{"compound": "RuRh2In3", "space_group": "No. 139", "system": "56% unlike-species pairs, I4/mmm ordering", "method": "HLE17", "remark": "doubtful: the average over energy may be far from the value at the Fermi level itself, and can even change the other way", "density of states within about 0.4 eV of the Fermi level [states/eV per atom]": 0.325}
{"compound": "Cd2Be6S5Te3", "space_group": "No. 156", "method": "PET-MAD-S 1.6 (machine-learned potential)", "shear modulus (Hill average) [GPa]": 30.81, "Young's modulus (Hill average) [GPa]": 79.63, "elastic constant C11 [GPa]": 98.46, "elastic constant C12 [GPa]": 39.06, "elastic constant C13 [GPa]": 39.65, "elastic constant C33 [GPa]": 152.4}
{"compound": "C18H10Cl2O2S2", "space_group": "P-1", "system": "+1.5% uniaxial strain along [100], other dimensions held", "method": "r2SCAN+D3(BJ)", "remark": "doubtful", "hole mass (harmonic mean over directions) [m_e]": 5.230}
{"compound": "MnRu2PtNi4", "space_group": "P4/mmm", "method": "r2SCAN", "density of states within about 0.2 eV of the Fermi level [states/eV per atom]": 0.929, "spin polarisation near the Fermi level [%]": -26.15, "largest spin moment on one atom [μB]": 3.666}
{"compound": "TiMo4Al", "space_group": "C2/m", "method": "EAM (force field)", "lowest optical phonon at the zone centre (negative if imaginary) [cm⁻¹]": 134.4}
{"compound": "Sc2PSe", "space_group": "No. 59", "method": "PBEsol+SOC", "density of states within about 0.2 eV of the Fermi level [states/eV per atom]": 0.342}
{"compound": "AlAs", "space_group": "No. 63", "method": "WC", "remark": "doubtful", "mean Fermi velocity [10⁵ m/s]": 5.799}
{"compound": "Cd2Hg2ZnSe3S2", "space_group": "No. 8", "method": "HSE06", "shortest distance from Hg to its first shell of neighbours [Å]": 2.565, "longest distance from Hg to its first shell of neighbours [Å]": 2.670}
{"compound": "CdHg3S2Te2", "space_group": "No. 160", "system": "uniaxial strain ε = +2% along [1-100]", "method": "MACE-MPA-0 (machine-learned potential)", "energy relative to the unstrained cell [meV/atom]": 1.498, "uniaxial stress, positive in tension [GPa]": 0.760}
{"compound": "ScIrAl", "space_group": "No. 189", "method": "LDA", "formation energy [eV per atom]": -0.95}
{"compound": "CrSiS3", "space_group": "No. 148", "method": "PBE0", "remark": "not the ground state", "calculated band gap [eV]": 2.75}
{"compound": "BaMnO2", "space_group": "P3121", "method": "PBEsol+DMFT", "largest lasting moment of a d shell in the paramagnet [μB]": 4.773, "largest instantaneous moment of a d shell [μB]": 4.797}
{"compound": "tetragonal LaVO4", "system": "uniaxial strain ε = +1% along [100]", "method": "PBEsol", "calculated band gap [eV]": 3.03, "measured": "unstrained LaVO4 (monoclinic monazite, P21/c): band gap 3.5 eV (powder)"}
{"compound": "InMn2Rh3", "space_group": "P4/mmm", "method": "MS1", "reflectance at 589 nm [%]": 53.39, "extinction coefficient at 589 nm": 3.070, "refractive index at 193 nm": 1.280, "extinction coefficient at 193 nm": 1.693}
{"compound": "YCu3B2", "space_group": "P6/mmm", "method": "PBEsol", "volume [Å³ per atom]": 11.7}
{"compound": "TiTaFePt", "space_group": "No. 216", "method": "PBEsol", "volume [Å³ per atom]": 14.9}
{"compound": "Au4MnS4", "space_group": "No. 121", "method": "PBEsol", "remark": "without LO-TO splitting", "highest zone-center phonon [cm⁻¹]": 269}
{"compound": "BaPdPb3", "space_group": "No. 107", "method": "HSE06", "shear modulus (Hill average) [GPa]": 14.41, "Young's modulus (Hill average) [GPa]": 39.38, "elastic constant C11 [GPa]": 63.90, "elastic constant C12 [GPa]": 40.01, "elastic constant C13 [GPa]": 42.46, "elastic constant C33 [GPa]": 65.96}
{"compound": "MnCoAl", "space_group": "No. 107", "system": "in the MnCoGa lattice", "method": "HSE06", "calculated band gap [eV]": 0.00}
{"compound": "CoRh2Se2S2", "space_group": "Imma", "method": "EV93", "density of states within about 0.4 eV of the Fermi level [states/eV per atom]": 0.655}
{"compound": "Ca2MgPt4Ge3", "space_group": "No. 115", "system": "(110) biaxial strain, ε = -2%", "method": "HSE06", "calculated band gap [eV]": 0.00}
{"compound": "C8H8I4", "space_group": "P21/c", "system": "+1% uniaxial strain along [010]", "method": "r2SCAN+D3(BJ)", "electron effective mass [electron masses]": 1.77}
{"compound": "BaNiF6", "space_group": "No. 166", "system": "(0001) biaxial strain, ε = +1.5%", "method": "r2SCAN", "hole mass (harmonic mean over directions) [m_e]": 5.035, "energy relative to the unstrained cell [meV/atom]": 1.357, "mean in-plane stress, positive in tension [GPa]": 1.656}
{"compound": "Ru2NiCu5", "space_group": "No. 12", "system": "at 5 gigapascals", "method": "PET-OMat-S (machine-learned potential)", "volume [Å³ per atom]": 12.1}
{"compound": "Sc6As4TeS", "space_group": "No. 12", "system": "uniaxial strain ε = -2% along [001]", "method": "HSE06", "density of states within about 0.4 eV of the Fermi level [states/eV per atom]": 0.278}
{"compound": "CuAuBi2Te6", "space_group": "No. 8", "system": "uniaxial strain ε = +1.6% along [001]", "method": "HSE06", "volume [Å³ per atom]": 33.7}
{"compound": "Ru2IrCo3Ni2", "space_group": "No. 47", "method": "r2SCAN+rVV10", "magnetic moment [μB per atom]": 1.11}
{"compound": "BaLaMn2S5", "space_group": "No. 123", "system": "(001) biaxial strain, ε = +0.75%", "method": "vdW-DF-cx", "density of states within about 0.2 eV of the Fermi level [states/eV per atom]": 0.337, "spin polarisation near the Fermi level [%]": -0.62, "largest spin moment on one atom [μB]": 3.865}
{"compound": "ordered Ga0.2Al0.8N", "space_group": "No. 82", "system": "+3% [110] uniaxial strain, lateral dimensions fixed", "method": "PBEsol", "remark": "without LO-TO splitting", "highest zone-center phonon [cm⁻¹]": 694}
{"compound": "Fe3PtNi4", "space_group": "No. 47", "system": "uniaxial strain ε = -0.5% along [100]", "method": "PBEsol", "longest distance from Ni to its first shell of neighbours [Å]": 2.577, "mean transverse strain [%]": 0.141}
{"compound": "Cr4PtPd2Ni3", "space_group": "No. 99", "method": "PBEsol", "remark": "not the ground state; doubtful", "largest spin moment on one atom [μB]": 0.321}
{"compound": "LiZrPd2", "space_group": "No. 194", "method": "PET-OMAD-S (machine-learned potential)", "bulk modulus [GPa]": 120}